First-principles data

Compound & Space group & experiment & Functional & Average volume per atom [Å^3/atom] \\
\hline
t-Na$_3$S$_4$Sb & - & volume = 23.39 Å³/atom (diffraction) & GGA-PBE & 24.0 \\
Cd$_2$Mg$_3$O$_6$Zn & P1 & - & GGA-PBEsol & 13.2 \\